Q: What does an independent-particle absorption spectrum (r2SCAN+D4, shifted to HSE06's gap) give for triclinic NbOBr2 (niobium oxide dibromide) (P-1, No. 2)?
A: The electronic contribution to the relative permittivity at the independent-particle level is 5.53 and the theoretical absorption onset relative to the band gap is 0.31 eV.

Task: estimate the PBEsol against the same mixture result for rhombohedral Ag4 As2 Sr1 (R-3m, No. 166) (compare: mixture).
Answer: formation energy with respect to competing phases (PBEsol) 20 meV per atom

Q: What does hybrid DFT (HSE06) give for orthorhombic Ag1 Ga1 S1 Se1 (Pmm2, No. 25)?
A: The theoretical band gap Eg is 1.09 eV.
In the lab, Ag1 Ga1 S1 Se1 (alloy, I-42d) shows a band gap of 2.33 eV (nanostructure, UV-vis absorption edge extrapolation).

Q: What does DFT (r2SCAN) give for hexagonal Hg1 Li1 Mg1 (P63/mmc, No. 194)?
A: The total magnetic moment per atom is 0.00 μB/atom.

Task: estimate the DFT (r2SCAN) result for trigonal Al2 Cs1 Li1 Sb2 (P3m1, No. 156).
Answer: total magnetic moment per atom 0.00 μB/atom

Task: estimate the GW (G0W0@r2SCAN) result for cubic cesium tin chloride (start: r²SCAN).
Answer: theoretical band gap Eg 1.87 eV
Experimentally, CsSnCl3 (Pm-3m) has a band gap of 2.83 eV (cubic perovskite, powder, 300 K, UV-visible diffuse reflectance).

Task: estimate the DFT (r2SCAN) result for ScRu2Si2 (Pbcm).
Answer: density 6.89 g/cm³, formation energy ΔEcp relative to the most competing phases 14 meV per atom, atomization energy per atom 6.05 eV/atom and DOS(EF) 0.11 per eV per atom

Q: What does DFT (r2SCAN) give for trigonal NaAl(SO4)2 (sodium aluminum sulfate) (P-3, No. 147) (remark: without LO-TO splitting)?
A: The highest-frequency Γ mode without LO–TO splitting is 1313 1/cm.

Q: What does PBEsol, from the optical spectrum give for cubic Ac1 B6 (Pm-3m, No. 221) (wavelength: 555, thickness: 10)?
A: The ωp,intra is 5.86 eV.

Task: estimate the the Bethe-Salpeter equation (on r2SCAN's bands, from G0W0's gap) result for triclinic O8 S3 (P1, No. 1) (gap: G0W0).
Answer: theoretical E_opt (lowest bright exciton, QP gap from G0W0) 5.59 eV

Task: estimate the r2SCAN+rVV10 result for RbBiTi2O6 (P4/mmm).
Answer: total (electronic + ionic) dielectric constant 18.1

Task: estimate the DFT (r2SCAN) result for tetragonal C1 Ni1 Y1 (P42/mmc, No. 131).
Answer: mean linear thermal expansion coefficient at 300 K within the full quasi-harmonic approximation (r2SCAN) 6.3 10⁻⁶/K and fraction of the positive thermal expansion cancelled by negative-Grüneisen phonons at 300 K (r2SCAN) 0.0 %

Q: What does hybrid DFT (HSE06) give for tetragonal Ca1 N2 Th1 (I41/amd, No. 141)?
A: The theoretical direct band gap is 1.90 eV, the density is 7.49 g/cm³ and the formation energy ΔEcp relative to the most competing phases is -173 meV per atom.

Q: What does rev-vdW-DF2 give for ScAsSe (P4/nmm)?
A: The V/N is 19.4 Å³ per atom.

Task: estimate the Boltzmann equation in r2SCAN+U result for P2-NaCoO2 (P63/mmc).
Answer: average lattice thermal conductivity at 300 K from the Boltzmann transport equation with r2SCAN+U 39.47 W m-1 K-1
In the lab, NaCoO2 (R-3m) shows a thermal conductivity of 37 W/(m K) (in the basal plane, 300 K).

Q: What does r2SCAN+rVV10 give for rhombohedral Br1 O1 Tb1 (R-3m, No. 166)?
A: The V/N is 21.0 Å³ per atom.

Task: estimate the PET-MAD, anharmonic (SCPH), on a structure that the potential relaxed and DFT didn't result for rhombohedral Cu1 S2 Sc1 (R-3m, No. 166) (temperature: 300).
Answer: lowest static phonon frequency in the supercell at 300 K (SCPH, machine-learned potential) -10 1/cm, static frequency of the softest cell-doubling mode at 300 K (SCPH, machine-learned potential) -10 1/cm, lowest static optical phonon frequency at Γ, if that mode is polar (SCPH, ML potential, 300 K) 72 1/cm, degree of anharmonicity at 300 K with zero-point vibrations included (SCPH, ML potential) 0.30 and anharmonicity score at 300 K for classical nuclei from SCPH with an ML potential 0.30

Task: estimate the DFT (r2SCAN) result for trigonal Ca1 P2 Zn2 (P-3m1, No. 164).
Answer: total (electronic + ionic) dielectric constant 17.5

Task: estimate the DFT (r2SCAN) result for monoclinic Al1 Ga1 In2 P4 (Pc, No. 7).
Answer: r2SCAN electronic dielectric constant 8.83

Q: What does DFT (r2SCAN) give for LiPt2Cu (P2/m)?
A: The total magnetic moment per atom is 0.00 μB/atom.

Q: What does DFT (r2SCAN) give for tetragonal LiGaH4 (lithium gallium hydride) (I-4, No. 82)?
A: The density is 1.58 g/cm³, the formation energy ΔEcp relative to the most competing phases is 23 meV per atom and the atomization energy per atom is 2.43 eV/atom.

Task: estimate the r2SCAN, for the best-conducting or the mean polarisation result for cubic Pd2 Tl1 Y1 (Fm-3m, No. 225) (remark: above a zero of ε1 at 2.44 eV that is too damped to count).
Answer: lowest plasmon energy (best-conducting or mean polarization) 10.84 eV

Task: estimate the hybrid DFT (HSE06) result for trigonal Ba1 F7 Li5 (P31c, No. 159).
Answer: theoretical direct band gap 9.96 eV

Q: What does DFT (r2SCAN) give for triclinic Br2 Li1 O4 Sb3 (P1, No. 1)?
A: The formation enthalpy is -1.38 eV/atom.